DFT results

LDA run on CdSnS3 in R3m finished: average DOS within approximately ±0.2 eV of the Fermi level = 0.250 states/eV per atom
PBEsol run on CuIn2 in Fm-3m finished: average DOS within approximately ±0.2 eV of the Fermi level = 0.336 states/eV per atom, average Fermi velocity = 12.72 10⁵ m/s
r²SCAN run on MoWCr2N4 in Pmm2, +1.5% biaxial strain parallel to (001) finished: average DOS within approximately ±0.2 eV of the Fermi level = 0.416 states/eV per atom, near-E_F spin polarization = 69.32 %, max. atomic spin moment m_s = 2.365 μ_B
PBEsol run on PtNi in P-6m2 finished: average DOS within approximately ±0.2 eV of the Fermi level = 1.713 states/eV per atom, average Fermi velocity = 2.545 10⁵ m/s, near-E_F spin polarization = -73.96 %, max. atomic spin moment m_s = 0.785 μ_B; vs measured: Ni0.5Pt0.5 (alloy, Fm-3m): ordered moment = 0.28 μB (for Ni, magnetic diffuse neutron scattering)
PBEsol run on VTiBe4 in F-43m, +2.4% biaxial strain parallel to (110), zero out-of-plane strain finished: average DOS within approximately ±0.2 eV of the Fermi level = 0.724 states/eV per atom, near-E_F spin polarization = -47.52 %, max. atomic spin moment m_s = 1.417 μ_B, mean in-plane stress (negative in compression) = 7.615 GPa
r²SCAN run on PtNi3GeSi3 in Pm, +3% uniaxial strain along [100], other dimensions held finished: average DOS within approximately ±0.2 eV of the Fermi level = 0.275 states/eV per atom
PBEsol run on Nb2ScRbO6 in I-42m, lattice fixed to that of RbScRu2O6 finished: average DOS within approximately ±0.2 eV of the Fermi level = 0.525 states/eV per atom
PBEsol run on CrZr4C2N3 in I4/mmm finished: average DOS within approximately ±0.2 eV of the Fermi level = 0.293 states/eV per atom, near-E_F spin polarization = 13.94 %, max. atomic spin moment m_s = 2.577 μ_B
r²SCAN run on NbTaTiHfN4 in P2/m finished: average DOS within approximately ±0.2 eV of the Fermi level = 0.369 states/eV per atom
AM05 run on TiZrHfN3 in Imm2, -1.5% [100] uniaxial strain finished: average DOS within approximately ±0.2 eV of the Fermi level = 0.373 states/eV per atom
PBE run on Rb2PdAgF6 in I4/mmm, -1% uniaxial strain along [001] finished: average DOS within approximately ±0.2 eV of the Fermi level = 0.363 states/eV per atom
WC run on Al5NbTi2 in Pmm2, -2% biaxial strain parallel to (100) finished: average DOS within approximately ±0.2 eV of the Fermi level = 0.479 states/eV per atom
r²SCAN run on TaNbSe5 in I4mm finished: average DOS within approximately ±0.2 eV of the Fermi level = 0.481 states/eV per atom
PBE run on TiMo in Pm-3m, on the lattice of WMo finished: average DOS within approximately ±0.2 eV of the Fermi level = 1.797 states/eV per atom, average Fermi velocity = 4.056 10⁵ m/s, direction-averaged ω_p = 8.273 eV, orientation-averaged ρλ product = 3.731 10⁻¹⁶ Ω m²
LDA run on Ac2ZnGe in Fm-3m, on the lattice of Ac2ZnSn finished: average DOS within approximately ±0.2 eV of the Fermi level = 0.974 states/eV per atom, average Fermi velocity = 3.612 10⁵ m/s
PBEsol run on Sn3Si2 in R3m (remark: doubtful) finished: average DOS within approximately ±0.2 eV of the Fermi level = 0.061 states/eV per atom